We ran HSE06 on GeSi3VW [Amm2] and found that its atomic volume is 13.4 Å³/atom.
When N6Zn [P2_1/c] (-1.5% [010] uniaxial strain) is calculated with r2SCAN+D3(BJ), the atomic volume is 13.4 Å³/atom.
We ran PBEsol on Al2Ga3NP4 [R3m] and found that its atomic volume is 18.5 Å³/atom.
We ran LDA on HLi [R3m] ((0001) biaxial strain, ε = -3%) and found that its atomic volume is 7.2 Å³/atom. Experimentally, unstrained HLi (Fm-3m) has a volume of 8.45 Å³/atom (diffraction).
We ran r2SCAN on N2NbTa [P31m] and found that its atomic volume is 11.4 Å³/atom.
We ran HSE06 on Mg2S3TeZn2 [R3m] ((0001) biaxial strain, ε = -0.75%) and found that its atomic volume is 23.4 Å³/atom.
We ran N12 on Rb2KTlBr4 [P2/m] and found that its atomic volume is 39.3 Å³/atom.
When AgGaGeSe4 [I-4] (+1.2% [100] uniaxial strain) is calculated with r2SCAN, the atomic volume is 25.6 Å³/atom.